Calculated properties

Within r2SCAN, TiMoSSe3 in P3m1 (-0.8% biaxial strain in the (0001) plane) is found to have a DOS near EF (about ±0.2 eV) of 0.261 states/eV per atom.
Within r2SCAN, Ge2Si in Imm2 (-4.5% uniaxial strain along [001]) (remark: doubtful: the gap is so narrow that the bands may be crossed or inverted) is found to have a calculated lowest direct band-gap energy E_dir of 0.940 eV.
Within PBEsol, Al2 Cu1 Ta3 in P2/m, no. 10 (remark: without LO-TO splitting) is found to have an ω_max(Γ) of 360 1/cm.
In3AlSb2As2 in Pmm2 was studied in r2SCAN+SOC, where its volume per atom equals 30.2 Å3/atom.
Within r2SCAN+D3(BJ), Hf2Se3Te in P3m1 is found to have a DOS near EF (about ±0.2 eV) of 0.135 states/eV per atom.
C1 N2 Nb2 Ti2 in Imm2, no. 44 (on the lattice of Nb2Mo2CN2) was studied in HSE06, where its calculated energy band gap equals 0.00 eV.
Within HSE06+D3(BJ), zirconium trisulphide in P21/m, no. 11 (+1.5% uniaxial strain along [010]) (remark: without LO-TO splitting) is found to have an ω_max(Γ) of 556 1/cm. Experiment gives unstrained ZrS3 (P21/m) a highest zone-centre phonon of 527 cm⁻¹ (298 K, Ag mode, Raman).
Al1 As3 Ga3 P1 in Pmm2, no. 25 (-1.5% biaxial strain in the (001) plane) was studied in PBEsol, where its calculated energy band gap equals 1.01 eV.
Within WC, Ge1 K2 Na2 O4 in C2/m, no. 12 is found to have a calculated energy band gap of 0.94 eV.
Within LDA, H2 N1 Na1 in P-421m, no. 113 is found to have a volume per atom of 8.6 Å3/atom. Experiment gives H2 N1 Na1 (Fddd) a volume of 11.79 Å³/atom (diffraction).
Ag1 Cu2 Mg3 in P-3m1, no. 164 was studied in LDA, where its DOS near EF (about ±0.2 eV) equals 0.297 states/eV per atom.
Be1 S1 Se4 Zn4 in R3m, no. 160 was studied in PBEsol, where its lowest zone-center optical phonon frequency (negative if imaginary) equals 39.83 1/cm, its mean electronic dielectric constant ε∞ equals 6.845, its long-wavelength index of refraction (isotropic average) equals 2.616 and its linear birefringence (e-ray index minus o-ray index) equals 0.006.
Hf2 S3 Se3 Zr1 in P3m1, no. 156 was studied in LDA, where its calculated energy band gap equals 0.52 eV.
C1 Si2 Sr1 W2 in P4/mmm, no. 123 was studied in HSE06, where its DOS near EF (about ±0.2 eV) equals 0.284 states/eV per atom, its shear modulus (VRH average) equals 120.2 GPa, its isotropic Young's modulus in the Voigt–Reuss–Hill (VRH) scheme equals 290.6 GPa, its elastic tensor component C11 equals 416.6 GPa, its elastic tensor component C12 equals 87.06 GPa and its elastic tensor component C13 equals 71.86 GPa.
Ir1 Pt3 in P4/mmm, no. 123 was studied in PBEsol, where its average vF equals 3.403 10⁵ m/s, its shear modulus (VRH average) equals 96.94 GPa, its isotropic Young's modulus in the Voigt–Reuss–Hill (VRH) scheme equals 263.4 GPa, its elastic tensor component C11 equals 431.1 GPa, its elastic tensor component C12 equals 238.5 GPa and its elastic tensor component C13 equals 262.8 GPa.
Within PBEsol, Ti2Cr2C3 in C2/m is found to have a DOS near EF (about ±0.2 eV) of 0.656 states/eV per atom, a shear modulus (VRH average) of 135.3 GPa, an isotropic Young's modulus in the Voigt–Reuss–Hill (VRH) scheme of 337.9 GPa, a Poisson's ratio (Hill) of 0.248, a vL (polycrystal) of 8.576 km/s and a polycrystalline transverse sound velocity of 4.962 km/s.
Within PBEsol, Ag7 Al1 in Fm-3m, no. 225 is found to have a ρ(300 K) of 4.6 μΩ·cm.
Al2 In3 P4 Sb1 in R3m, no. 160 was studied in PBEsol (remark: without LO-TO splitting), where its ω_max(Γ) equals 415 1/cm.
Within LAK, ScCuCoGa in F-43m (on the lattice of ScIrCoGa) is found to have a DOS near EF (about ±0.2 eV) of 0.294 states/eV per atom, an average vF of 5.417 10⁵ m/s, a spin polarization near EF of 27.35 % and a maximum local spin moment of 1.765 μB.
Within PBEsol+SOC, Ga1 Rh1 Ti1 in P63/mmc, no. 194 is found to have an E_form of -0.76 eV/atom.
Within EAM (force field), Al1 Pd1 Zr1 in Imma, no. 74 is found to have a highest Γ-point phonon frequency of the simulation cell of 383.0 1/cm.
Within HSE06, Ag3RbS2 in P-4m2 (at 0.5 GPa) is found to have a calculated lowest direct band-gap energy E_dir of 0.361 eV.
Within r2SCAN, 6H-SiC in P63mc (+2% biaxial strain in the (11-20) plane) is found to have a calculated lowest direct band-gap energy E_dir of 3.417 eV. In the lab, unstrained SiC (3C, F-43m) shows a smallest direct gap of 6.0 eV (298 K).
As1 Au5 Mg1 in P4/mmm, no. 123 was studied in r2SCAN, where its density ρ equals 13.84 g/cm^3, its average nearest-neighbor distance equals 2.779 angstrom, its lattice constant a equals 4.136 angstrom, its c equals 7.602 angstrom and its mean first-shell distance ⟨R⟩ for the Au site equals 2.927 angstrom.
Within MACE-MPA-0 (machine-learned potential), InSbTe3 in P21/m is found to have a volume per atom of 35.8 Å3/atom.
As1 Bi1 Cs4 Sb4 in Fmm2, no. 42 was studied in r2SCAN, where its lowest zone-center optical phonon frequency (negative if imaginary) equals 13.13 1/cm.
Within HSE06, magnesium carbodiimide in Pnma, no. 62 (at 1.5 GPa) is found to have a calculated lowest direct band-gap energy E_dir of 5.731 eV.
Within HSE06, Pb5 Se4 Te1 in R-3m, no. 166 (-2% biaxial strain in the (0001) plane) is found to have a lattice constant a of 4.323 angstrom, a c of 55.13 angstrom, a density ρ of 8.260 g/cm^3, an average nearest-neighbor distance of 3.085 angstrom, a minimum first-shell coordination distance d_min of Pb of 3.067 angstrom and a largest Pb–ligand distance in the first coordination shell of 3.208 angstrom.
Within HSE06, ilmenite-type zinc metasilicate is found to have a calculated lowest direct band-gap energy E_dir of 6.155 eV.
W4Se5STe2 in Cm was studied in rVV10, where its electron effective mass equals 0.49 m_e.
Within HSE06, HfTiN2S in I4mm is found to have a calculated energy band gap of 1.72 eV.
BaAgIn2Ge in Imm2 was studied in HSE06, where its B0 equals 47 GPa.